Computed values

MACE-MPA-0 (machine-learned potential) gives intermetallic LaY$_{3}$Ni$_{4}$ in #8 an average volume per atom of 20.9 Å³ per atom.

HSE06 gives ordered Ge$_{0.8}$Si$_{0.2}$ in #12 a calculated energy gap of 0.98 eV. When Ge0.8Si0.2 (diamond, random alloy, Fd-3m) is measured, the band gap is 0.85 eV (300 K).